GdPt2Si2 (P4/nmm): theory against experiment

Lattice constant a: calculated: PBE+U 4.235 Å; GGA-PBEsol 4.171 Å | experiment: 4.183 Å (diffraction)
Lattice constant c: calculated: GGA-PBEsol 9.792 Å; PBE+U 9.839 Å | experiment: 9.813 Å (diffraction)
Volume: calculated: PBE+U 17.65 Å³/atom; GGA-PBEsol 17.04 Å³/atom; MACE-MPA-0 (machine-learned potential) 17.62 Å³/atom; GGA-PBE 17.62 Å³/atom; r²SCAN+rVV10 17.17 Å³/atom; r²SCAN 17.33 Å³/atom | experiment: 17.17 Å³/atom (diffraction)